MgO, neutral Mg vacancy, supercell of 54 atoms by DFT-LDA → calculated largest energy gap near the Fermi level 4.793 eV, calculated HOMO-LUMO gap 0.000 eV [measured: undoped MgO (Fm-3m): band gap = 7.8 eV (direct)]
trigonal CdZnTe2(11-20) (P3m1), slab thickness = 4.4 Å by DFT (PBE) → surface formation energy 0.2 J m⁻²
hexagonal BN (P-6m2) by DFT-LDA → calculated largest energy gap near the Fermi level 4.152 eV, calculated HOMO-LUMO gap 4.152 eV [measured: optical gap = 6.04 eV (deep-UV cryogenic micro-photoluminescence of the exciton)]
Ti4C3N (R-3m), P substituting for N, 1 in 4 by DFT (r2SCAN) → density of states within about 0.4 eV of the Fermi energy 0.194 states/eV per atom
TiTaC2 (P4/mmm), (110) surface, 8.8 Å film by DFT (PBE) → density of states within about 0.2 eV of the Fermi energy 0.251 states/eV per atom
orthorhombic AgTlSe(010) (Pnma), slab thickness = 4.6 Å by DFT (PBEsol) → surface formation energy 0.3 J m⁻²
InGaSSe (R3m), sheet, 2 layers by PBE+D3(BJ) → cleavage energy Ecl 0.3 J m⁻²
rutile HfO2 by vdW-DF-C09 → calculated VBM–CBM gap 3.8 eV [measured: HfO2 (amorphous): band gap = 5.7 eV (electron energy loss spectroscopy)]
rhombohedral Zr5CN4 (R-3m), Hf dopant on a Zr site (site 3 of 3), 5% Hf doping by DFT-LDA → density of states within about 0.4 eV of the Fermi energy 0.287 states/eV per atom
YNbC2 (R-3m), neutral C vacancy, 28-atom cell, from the pure elements by DFT (PBE) → formation energy 0.1 eV
AlSb, slab model of the (110) surface, ~9 Å thick, outermost Sb replaced by P by DFT (PBE) → electron affinity (EA) 4.3 eV
Sn2HfGeN4 (Cm), Sb substituting for Ge, 1 in 4 by DFT (PBE) (remark: doubtful) → substitution energy E_sub 2.5 eV